MnWIr6 in P-6m2 by HSE06 (remark: not the ground state) => average volume per atom 14 Å3/atom
CaBaSb in P4/nmm, no. 129 by MACE-MPA-0 (machine-learned potential) => average volume per atom 37 Å3/atom
ordered MoBr3.5Cl0.5 in Cm, no. 8 by r2SCAN+rVV10 => average volume per atom 27 Å3/atom
gallium selenide in Fm-3m, no. 225 by HSE06 => average volume per atom 21 Å3/atom; vs experiment: GaSe (P63/mmc): volume 24.13 Å³/atom (diffraction)
SnSc3O in P4/mbm, no. 127 by r2SCAN => average volume per atom 18 Å3/atom
In6AsSb5 in Amm2 by PBEsol => average volume per atom 26 Å3/atom
Ir2BiO6 in P-31m by PBEsol (remark: not the ground state) => average volume per atom 13 Å3/atom
Hf2ZrSeS5 in Cm, no. 8 by rev-vdW-DF2 => average volume per atom 23 Å3/atom